Computed values

Within r²SCAN, Y(OH)3 [P21] is found to have a volume of 8.7 Å³/atom. Measurements on Y(OH)3 (P63/m) find a volume of 8.59 Å³/atom (diffraction).
Within r²SCAN, Li6O(CO3)2 [Immm, #71] is found to have a volume of 9.8 Å³/atom.
Within r2SCAN+rVV10, NaZr3Se6 [R-3, #148] is found to have a volume of 26.4 Å³/atom.
Within r²SCAN, GdTi6Sn4 [R-3m] is found to have a volume of 20.3 Å³/atom.
Within GGA-PBE, Rb2UO4 [I4/mmm] is found to have a volume of 19.5 Å³/atom.
L10 VPt was studied in GGA-PBE, where its volume equals 14.3 Å³/atom. Experiment gives it a volume of 14.08 Å³/atom (diffraction).
Within r²SCAN, Ba3Ir4Cd4 [I-43m, #217] is found to have a volume of 25.9 Å³/atom.
SrGeN2 [C2/c, #15] was studied in r²SCAN, where its volume equals 16.2 Å³/atom.
Within r²SCAN, NaSr2IO6 [P2_1/c, #14] is found to have a volume of 13.6 Å³/atom.
Within r2SCANh, Ba3SeF4 [R-3m, #166] is found to have a volume of 23.8 Å³/atom.
Ca3Ni7B2 [R-3m, #166] was studied in GGA-PBE, where its volume equals 13.6 Å³/atom. Experimentally, Ca3Ni7B2 (R-3m) has a volume of 13.71 Å³/atom (diffraction).
Ra2IrO5 [P4/mmm, #123] was studied in r²SCAN, where its volume equals 18.1 Å³/atom.